Simulation summary

BaCa4Bi2O2 (space group #25) by hybrid DFT (HSE06) (remark: doubtful: the cell and its end members may not have kept one structure) → ΔE_mix vs. P4/mmm Ba5Bi2O2 and P4/mmm Ca5Bi2O2 50.49 meV atom⁻¹
AlHfTaO6 (space group #102) by r2SCAN+D3(BJ)-ATM → electron band mass 1.08 m₀
Pb6CdSe7 (space group #139) by GFN1-xTB (tight binding) → V/N 26.0 Å³ per atom
BeO (space group #87) by hybrid DFT (HSE06) → calculated Eg (direct) 8.352 eV; vs experiment: BeO (wurtzite, P63mc): band gap = 10.6 eV